formula; space group; system; functional; remark; result; experimental value
Mn1 Pd1 S3 Se1; Cm; -; rev-vdW-DF2; -; atomic volume 18 A^3/atom; -
Cs2 Ni1 Rh2 S4; Cmme; -1.6% isotropic strain within the (001) plane; HSE06; -; atomic volume 25 A^3/atom; -
C20H24N4O10; P-1; external pressure of 1.5 GPa; HSE06+D3; -; atomic volume 9 A^3/atom; C20H24N4O10 (P-1) at ambient pressure: volume 9.40 Å³/atom (90 K, diffraction)
Mg8TiSi3S16; Pm; -; HSE06; -; theoretical VBM–CBM gap 3.2 eV; -
Br1 C1 N1; P4/nmm; external pressure of 0.5 GPa; HSE06+D3; -; theoretical Eg (direct) 6.780 eV; -
Al3 B1 Ga1 P5; Cm; -; PET-OMat-S+D3(BJ) (machine-learned potential); -; atomic volume 18 A^3/atom; -
Ge1 La6 S2 Te3; C2/m; uniaxial [010] strain of -1.2%; PET-OMat-S (machine-learned potential); -; atomic volume 30 A^3/atom; -
defect chalcopyrite mercury selenogallate; -; -; r²SCAN; -; "lattice parameter a 5.811 Å; unit-cell edge length c 10.85 Å; crystal density 5.947 g/cm³; mean nearest-neighbour (NN) spacing 2.460 Å; shortest Hg–X distance (X in the first shell) 2.677 Å; longest center-to-vertex distance in the Hg coordination polyhedron 2.677 Å"; a = 5.715, c = 10.78 Å (defect chalcopyrite, 298 K), density 6.18 g/cm³ (defect chalcopyrite)
Ni5 Pt7; Pmm2; -1% isotropic strain within the (010) plane; HSE12; -; net spin moment 0.6 μ_B/atom; -
Al1 Ga1 In3 N5; R3m; -; HISS; -; me* 0.18 mₑ; -
C2H4FNS; P-1; -; rev-vdW-DF2; doubtful: two programs disagree under rev-vdW-DF2; atomic volume 11 A^3/atom; -
Ta1 V8; I4/mmm; -0.75% isotropic strain within the (001) plane; r²SCAN; -; atomic volume 14 A^3/atom; -
Br5 C2 Cl6 Se1 Ta1; Cmc2_1; -; LDA; doubtful: it includes the strain energy of another functional's geometry; ΔEf -0.6 eV/atom; -
Ir5 Ni1; Cmmm; +1% isotropic strain within the (001) plane; r²SCAN; -; "average DOS within approximately ±0.2 eV of the Fermi level 1.235 states/eV per atom; strain energy 4.226 meV/atom; mean in-plane stress σ∥ (positive = tensile) 4.946 GPa"; -
Ca1 Pb2 Te3; Immm; -; PBEsol; -; hole effective mass (harmonic mean over directions) 0.149 mₑ; -
NaMg5; P6/mmm; -; r²SCAN; -; atomic volume 27 A^3/atom; -
As2 Br2 Mo1 W1; P3m1; +1% isotropic strain within the (0001) plane; rev-vdW-DF2; -; "strain energy 2.141 meV/atom; mean in-plane stress σ∥ (positive = tensile) 1.765 GPa"; -
orthorhombic BaCu2Se2; -; under biaxial strain of +2.4% in the (001) plane, other dimensions fixed; HSE06; -; theoretical Eg (direct) 1.633 eV; BaCu2Se2 (Pnma): optical gap 1.8 eV (roughly, at room temperature, by optical transmission and diffuse reflectance, on a polycrystal)
Sr2Mg2SiGe; Pmc21; -; B3LYP; -; "theoretical Eg (direct) 0.928 eV; optical transition energy (median) 3.192 eV"; -
Au7 Co1; Fm-3m; -; HSE12; not the ground state; theoretical VBM–CBM gap 0.0 eV; -
B5N3PAs; Imm2; -; PET-MAD-S 1.6 (machine-learned potential); -; bulk modulus K 244 GPa; -
Ag1 Ir2 Zn5; I4/mmm; uniaxial [100] strain of -0.5%; LDA; -; average DOS within approximately ±0.2 eV of the Fermi level 0.381 states/eV per atom; -
C15H15N3O2; P-1; external pressure of 4 GPa; PBEsol+D3(BJ); -; hole effective mass (harmonic mean over directions) 2.258 mₑ; -
η-carbide W6Co6C; -; -; PBE; -; largest local spin magnetic moment μ_spin 0.270 μB; -